Simulation summary

Task: estimate the revPBE result for KCN (Pmmn).
Answer: volume per atom 25.6 Å³ per atom

Task: estimate the HSE result for beta-RuP4.
Answer: calculated band-gap energy 1.96 eV
Experiment gives RuP4 (P-1) a band gap of 0.64 eV (h, triclinic, powder, 400 to 550 K, thermal gap, twice the resistivity activation energy, resistivity vs temperature).

Q: What does r2SCAN+rVV10 give for calcium iron oxide (Ca2Fe2O5) (Pnma)?
A: The spin moment at the Fe site is 3.73 μB.
Experiment gives it an ordered moment of 4.5 μB (for Fe, 4.2 K).

Task: estimate the r2SCAN+D4 result for CdLi2GeS4 (Pmn2_1).
Answer: volume per atom 21.0 Å³ per atom
Experiment gives it a volume of 21.10 Å³/atom (296 K, diffraction).

Task: estimate the optB88-vdW result for olivine ZnTm2S4.
Answer: E_form -1.84 eV/atom

Task: estimate the HSE result for AlCr2C MAX phase (P6_3/mmc).
Answer: E_form 0.11 eV/atom

Task: estimate the G0W0 from HSE06 result for strontium boride (SrB6) (Pm-3m) (HSE06-optimized structure).
Answer: calculated direct gap E_g^dir 0.86 eV
In experiments on it, the band gap is 1.15 eV (cubic hexaboride, single crystal, ARPES).

Q: What does HSE give for MnGeO3 (Pbca)?
A: The calculated direct gap E_g^dir is 2.87 eV.

Task: estimate the HSEsol result for rutile NiF2.
Answer: E_form -2.44 eV/atom
As measured, it has a formation enthalpy of -657 kJ/mol (tetragonal, 298 K).

Task: estimate the rVV10 result for hexagonal Laves phase Fe2Sc (P6_3/mmc).
Answer: total magnetic moment per atom 0.84 μ_B/atom
In experiments on Fe2Sc (P63/mmc), the net moment is 0.967 μB/atom (at 4.2 K, by magnetometry).

Q: What does GGA-PBE give for phenakite-type BeLi2F4?
A: The calculated direct gap E_g^dir is 7.64 eV.

Task: estimate the r2SCAN with independent particles and G0W0's gap, at long wavelengths result for rock-salt NaF (based on the r2SCAN crystal structure).
Answer: refractive index 1.29 and Δn 0.000
Measurements on NaF (Fm-3m) find a refractive index of 1.319 (at 1480 nm).

Q: What does revTPSS give for GaInO3 II?
A: The unit-cell edge length a is 3.346 Å and the c is 12.082 Å.
In the lab, it shows a = 3.31, c = 12.039 Å (database record of J. Inorg. Nucl. Chem. 30).

Task: estimate the r2SCAN+rVV10 result for Sm-211 (CuSm2BaO5) (remark: 4f levels left out).
Answer: calculated direct gap E_g^dir 1.64 eV

Q: What does GGA-PBEsol give for rock-salt RbH?
A: The unit-cell edge length a is 5.927 Å.
Experiment gives it a = 6.049 Å (B1).

Q: What does rVV10 give for samarium chromium oxide (SmCrO3) (Pnma)?
A: The unit-cell edge length a is 5.603 Å, the unit cell dimension b is 7.714 Å and the c is 5.395 Å.
In the lab, SmCrO3 (Pnma) shows a = 5.482, b = 7.632, c = 5.363 Å (orthorhombic perovskite, Pnma setting, powder XRD, on the paper's own axes).

Task: estimate the DFT-LDA result for B2 RuSc (Pm-3m).
Answer: unit-cell edge length a 3.134 Å
Experiment gives it a = 3.203 Å (experimental lattice constant quoted from earlier work).

Task: estimate the r2SCAN0 result for YbKSiS4 (P2_1) (based on the r2SCAN crystal structure).
Answer: calculated direct gap E_g^dir 3.67 eV

Task: estimate the r2SCAN0 result for pyrite FeS2 (Pa-3).
Answer: total magnetic moment per atom 0.00 μ_B/atom

Q: What does BLYP give for natalyite (VNaSi2O6)?
A: The unit-cell edge length a is 9.865 Å, the unit cell dimension b is 8.872 Å, the c is 5.406 Å and the β angle is 107.19 deg.
In experiments on it, a = 9.634, b = 8.741, c = 5.296 Å (on the paper's own axes).

Task: estimate the r2SCANh result for η′-Sn5Cu6.
Answer: compression modulus 95 GPa
In experiments on it, the bulk modulus is 84.4 GPa (ultrasonic pulse-echo).

Task: estimate the HISS result for omeiite (OsAs2) (Pnnm) (on the r2SCAN structure).
Answer: calculated band-gap energy 1.57 eV
Measurements on OsAs2 (Pnnm) find an optical gap of 0.9 eV (298 K, approximate, diffuse reflectance).

Q: What does DD-RSH-CAM with spin-orbit coupling give for Ba4Ga4SnSe12 (P-421c) (on the r2SCAN+rVV10 structure)?
A: The calculated direct gap E_g^dir is 2.82 eV.
In the lab, it shows a band gap of 2.16 eV (tetragonal).

Q: What does RPBE give for molybdenum sulfide (Mo2S3) (P2_1/m)?
A: The total magnetic moment per atom is 0.00 μ_B/atom.